DFT results

At the PBE0@PBE level, the LiInO2(11-20) surface (space group No. 166) (4.8 Å thin film) shows an electron affinity of 3.3 eV.
According to PBEsol, the InAlCTe(11-20) surface (space group No. 160) (3.6 Å thin film) has a nearest-neighbor distance averaged over all atoms of 2.173 angstrom, a film thickness t from the outermost nuclear positions of 2.708 angstrom and a minimum atomic pair distance r_min of 1.888 angstrom.
Experiment gives SiO2 (amorphous, fused silica) a band gap of 8.9 eV. According to HSE06@PBE, SiO2 (space group P21) has a calculated largest eigenvalue gap in the neighborhood of the Fermi level of 7.398 eV and a calculated gap between the highest occupied and lowest unoccupied levels of 7.398 eV.
At the SevenNet-0 (machine-learned potential) level, the tetragonal Sr2MgWO6(100) surface (11.3 Å thin film) shows a surface formation energy of 1.2 J/m².
According to LDA, the SbAs(11-20) surface (space group No. 160) (6.1 Å thin film) has an electron affinity of 4.7 eV.
At the PBE level, neutral O at an interstitial site (O_i) in WVS2Se2 (space group No. 156) (supercell size: 24 atoms) (remark: doubtful) shows a DOS near E_F (about ±0.4 eV) of 0.249 states/eV per atom and a spin polarisation of the electronic states near the Fermi level of -11.28 %.
According to PBEsol, the (11-20) surface of AgHF2 (space group R-3m) (7.4 Å film) has an ionization potential of 6.0 eV.
According to PBEsol, the (010) surface of HfSnO4 (space group P21/c) (7.2 Å film) has an ionization potential of 7.7 eV.
At the PBEsol level, the RuO2(100) surface (space group No. 136) (4.5 Å thin film) shows a surface formation energy of 1.7 J/m².
Experimentally, ZnO (P63mc) has a volume of 11.90 Å³/atom (293 K, diffraction). According to PBE, zinc-blende ZnO has a cell volume per atom of 12 A^3/atom.
At the PBEsol level, Mo3Re (space group P4/mmm) shows a bulk modulus K of 309 GPa.
At the LDA level, a S-on-As substitution (S_As) in CdGePAs (space group No. 160) (sublattice concentration 1/7) (remark: doubtful: it includes the strain energy of another functional's geometry) shows a ΔE_sub of -1.4 eV.